According to rVV10, Pb5Se4Te (space group I4/m) has a cell volume per atom of 31 Å³ per atom.
According to r2SCAN meta-GGA, Cs2O4U (space group I4/mmm, #139) (+1.5% biaxial strain in the (001) plane) has a cell volume per atom of 21 Å³ per atom.
In the lab, BiFeO3 (R3c) at ambient pressure shows a volume of 12.36 Å³/atom (296 K, diffraction). According to r2SCAN meta-GGA, β-BiFeO3 (at 2 GPa) (remark: not the ground state) has a cell volume per atom of 12 Å³ per atom.
At the PET-OMAD-S (machine-learned potential) level, Nb3W4Mo (space group I4/mmm) shows a cell volume per atom of 16 Å³ per atom.
Measurements on GeS (Pnma) find a volume of 20.48 Å³/atom (diffraction). At the PET-MAD-S 1.6 (machine-learned potential) level, rock salt GeS (space group Fm-3m, #225) shows a cell volume per atom of 20 Å³ per atom.
At the LAK level, N4Nb2TaV (space group Pmm2, #25) (at 9 GPa) shows a cell volume per atom of 10 Å³ per atom.
According to r2SCAN meta-GGA, Ca2P2SeSr2 (space group I4/mmm, #139) (at 1 GPa) has a cell volume per atom of 31 Å³ per atom.
Experimentally, BiO2 (P21/m) has a volume of 23.80 Å³/atom (298 K, diffraction). At the MS-B86bl level, BiO2 (space group Fm-3m, #225) shows a cell volume per atom of 14 Å³ per atom.
At the EAM (force field) level, Co2Ni4PdPt (space group Pmmm, #47) (-1% uniaxial strain along [100]) shows a cell volume per atom of 12 Å³ per atom.
At the rev-vdW-DF2 level, MoTi2SSe5 (space group P3m1) shows a cell volume per atom of 20 Å³ per atom.
According to HSE06 hybrid DFT, BeCd2SSe2 (space group Cm) has a cell volume per atom of 23 Å³ per atom.
At the PET-MAD-S 1.6 (machine-learned potential) level, Au2AgIn2Sn (space group R3m) (-2.4% biaxial strain in the (0001) plane) shows a cell volume per atom of 23 Å³ per atom.
According to SOGGA, Cd3Hg3S4Te2 (space group P3m1, #156) has a cell volume per atom of 28 Å³ per atom.
At the DFT (PBEsol) level, Cd2Hg4Se3Te3 (space group P3m1) shows a cell volume per atom of 32 Å³ per atom.
At the PET-MAD-S 1.6 (machine-learned potential) level, C3Cr2Lu2 (space group C2/m, #12) shows a cell volume per atom of 13 Å³ per atom.
According to OFR2, CuIr3Si4Ti2 (space group P-4m2, #115) has a cell volume per atom of 15 Å³ per atom.